## gallium phosphide (GaP) (space group R-3m)
MACE-MPA-0 (machine-learned potential) results
volume: 20.6 Å³/atom
measured: GaP (F-43m): volume = 20.24 Å³/atom (diffraction)

## PdTaNbSe6 (space group Cm), (001)-plane biaxial strain: -1.5%
r2SCAN+rVV10 results
volume: 21.7 Å³/atom

## PtPdSi2 (space group Pmn21)
DFT-LDA results
volume: 14.6 Å³/atom

## Cs4TiSnCl12 (space group P4/mmm)
DFT (PBE) results
volume: 33.5 Å³/atom

## β-SbO2 (space group C2/c), -0.8% uniaxial strain along [001]
DFT (PBEsol) results
volume: 12.7 Å³/atom
measured: unstrained SbO2 (C2/c): volume = 12.66 Å³/atom (diffraction)

## Pb4C3Ge (space group Amm2), (010)-plane biaxial strain: -3%
rev-vdW-DF2 results
volume: 22.2 Å³/atom

## Y2Sc2Al3N7 (space group R-3m), (0001)-plane biaxial strain: +2.4%
PET-OMat-S (machine-learned potential) results
volume: 11.5 Å³/atom

## Ga3CeO4 (space group Amm2), under 15 GPa pressure
SevenNet-l3i5 (machine-learned potential) results
volume: 11.7 Å³/atom

## cesium hexafluorosilicate (Cs2SiF6) (space group Fm-3m), under 10 GPa pressure
DFT (r2SCAN) results
volume: 15.2 Å³/atom
measured: Cs2SiF6 (Fm-3m) at ambient pressure: volume = 19.52 Å³/atom (diffraction)

## PZT 50/50 (Pb2ZrTiO6) (space group Pmm2), (010)-plane biaxial strain: +2.4%
PET-MAD-S 1.6 (machine-learned potential) results
volume: 14.2 Å³/atom

## BAs (space group Fm-3m)
DFT (PBE) results
volume: 12.3 Å³/atom
measured: BAs (F-43m): volume = 13.63 Å³/atom (diffraction)

## Ta2WC3 (space group C2/m), -2.4% [010] uniaxial strain
PET-OMAD-S (machine-learned potential) results
volume: 10.6 Å³/atom

## CdHgZn2S4 (space group Cm)
Stillinger-Weber (force field) results
volume: 22.2 Å³/atom

## CdNi2O4 (space group Fd-3m)
DFT (PBEsol) results
volume: 10.8 Å³/atom

## LaAlTa2O8 (space group C2), (100)-plane biaxial strain: -1%
MACE-MPA-0 (machine-learned potential) results
volume: 13.3 Å³/atom

## zinc-blende GaN (space group F-43m), -2.4% biaxial strain in the (110) plane
DFT (PBE) results
volume: 11.5 Å³/atom
measured: unstrained GaN (P63mc): volume = 11.52 Å³/atom (diffraction)

## YScInN3 (space group P3m1), (11-20)-plane biaxial strain: -0.8%
MACE-MPA-0 (machine-learned potential) results
volume: 13.0 Å³/atom

## Ti2HfCN2 (space group Imm2), +1% uniaxial strain along [100]
PET-MAD-S 1.6 (machine-learned potential) results
volume: 10.6 Å³/atom

## KTiS2 (space group R-3m), (11-20)-plane biaxial strain: +1.5%
MACE-MPA-0 (machine-learned potential) results
volume: 21.4 Å³/atom

## A15 Ti3Ir, (111)-plane biaxial strain: -3%
DFT (PBE) results
volume: 15.5 Å³/atom
measured: unstrained Ti3Ir (Pm-3n): volume = 15.71 Å³/atom (diffraction)

## RbCd2AsS (space group I-4m2)
PET-OMAD-S (machine-learned potential) results
volume: 31.3 Å³/atom

## ScAlN2 (space group C2/m)
DFT (PBEsol) results
volume: 9.8 Å³/atom

## TiTa2Nb2N5 (space group R3m), under 12 GPa pressure
PET-OMAD-S (machine-learned potential) results
volume: 9.9 Å³/atom

## IrCu2Al3 (space group P4/mmm)
PET-OMat-S (machine-learned potential) results
volume: 13.4 Å³/atom